Computed values

When hexagonal CsBaAu<sub>4</sub> in P6/mmm is calculated with DFT-r2SCAN, the average volume per atom is 31 Å3/atom.

We ran DFT-r2SCAN on Pd2Sb in Cmc21 and found that its average volume per atom is 18 Å3/atom.

When Y2Pd2Cd in P4/mbm is calculated with BEEF-vdW, the average volume per atom is 23 Å3/atom.

We ran DFT-r2SCAN on triclinic TaSbO<sub>5</sub> in P-1 and found that its average volume per atom is 12 Å3/atom.

When monoclinic ordered CuIn<sub>0.4</sub>Al<sub>0.6</sub>O<sub>2</sub> in C2/m is calculated with DFT-r2SCAN, the average volume per atom is 11 Å3/atom.

We ran r2SCAN+rVV10 on orthorhombic LiRhBi in Pnma and found that its average volume per atom is 19 Å3/atom.

We ran DFT-r2SCAN on hexagonal W<sub>4</sub>TcP<sub>5</sub> in P-6m2 and found that its average volume per atom is 14 Å3/atom.

When monoclinic Pb(HF)(AsF<sub>6</sub>)<sub>2</sub> in P2<sub>1</sub>/c is calculated with DFT-r2SCAN, the average volume per atom is 15 Å3/atom.

When tetragonal KLaAsCl in P4/mmm is calculated with r2SCAN+rVV10, the average volume per atom is 30 Å3/atom.

When La2Ga3 in Cmcm is calculated with DFT-PBEsol, the average volume per atom is 25 Å3/atom.

We ran DFT-r2SCAN on tetragonal PdAgH in P4/mmm and found that its average volume per atom is 12 Å3/atom.

When NbGa2 in Cmcm is calculated with DFT-r2SCAN, the average volume per atom is 16 Å3/atom.

When hexagonal SrAlSi in P-6m2 is calculated with r2SCAN+rVV10, the average volume per atom is 25 Å3/atom.

We ran DFT-r2SCAN on rhombohedral Sm<sub>2</sub>PaPO<sub>4</sub> in R-3m and found that its average volume per atom is 16 Å3/atom.

We ran r2SCAN+rVV10 on orthorhombic Cs<sub>2</sub>AgBr<sub>3</sub> in Pnma and found that its average volume per atom is 38 Å3/atom.

When rhombohedral Ti<sub>6</sub>CN<sub>6</sub> in R-3 is calculated with DFT-r2SCAN, the average volume per atom is 10 Å3/atom.

When cubic AgSc<sub>4</sub>InS<sub>8</sub> in F-43m is calculated with DFT-r2SCAN, the average volume per atom is 22 Å3/atom.

When tetragonal Sc<sub>4</sub>MgNi<sub>2</sub>Pd<sub>2</sub> in I4/mmm is calculated with DFT-r2SCAN, the average volume per atom is 17 Å3/atom.

When orthorhombic YF<sub>3</sub> in Pnma is calculated with DFT-r2SCAN, the average volume per atom is 12 Å3/atom. As measured, it has a volume of 11.96 Å³/atom (diffraction).

We ran r2SCAN+rVV10 on orthorhombic CuAlSeS in Pmc2<sub>1</sub> and found that its average volume per atom is 20 Å3/atom.

When orthorhombic Li<sub>3</sub>AgTe<sub>2</sub> in Cmcm is calculated with DFT-r2SCAN, the average volume per atom is 23 Å3/atom.

We ran DFT-r2SCAN on tetragonal TbMgNi<sub>2</sub>Sb<sub>2</sub> in P-4m2 and found that its average volume per atom is 20 Å3/atom.

We ran DFT-r2SCAN on Th2InGe2 in P4/mbm and found that its average volume per atom is 25 Å3/atom.

We ran DFT-r2SCAN on rhombohedral TlCuSb<sub>2</sub>Se<sub>4</sub> in R3m and found that its average volume per atom is 26 Å3/atom.

We ran DFT-r2SCAN on VCoB3 in Cmcm and found that its average volume per atom is 8 Å3/atom. Experimentally, VCoB3 (Cmcm) has a volume of 7.95 Å³/atom (diffraction).

We ran DFT-r2SCAN on Th3PoO8 in Pm-3m and found that its average volume per atom is 14 Å3/atom.

We ran r2SCAN+rVV10 on monoclinic CsSiHSe in P2<sub>1</sub>/m and found that its average volume per atom is 27 Å3/atom.

We ran DFT-r2SCAN on orthorhombic SrLuPd<sub>2</sub>Ag in Pmmn and found that its average volume per atom is 22 Å3/atom.

We ran DFT-r2SCAN on CoNi2Al3 in P-3m1 and found that its average volume per atom is 12 Å3/atom.

We ran DFT-r2SCAN on cubic antiperovskite Ni<sub>3</sub>ZnN and found that its average volume per atom is 10 Å3/atom.

When BaSnF6 in R-3m is calculated with DFT-r2SCAN, the average volume per atom is 15 Å3/atom.

When RbZnP3O9 in R32 is calculated with DFT-r2SCAN, the average volume per atom is 16 Å3/atom.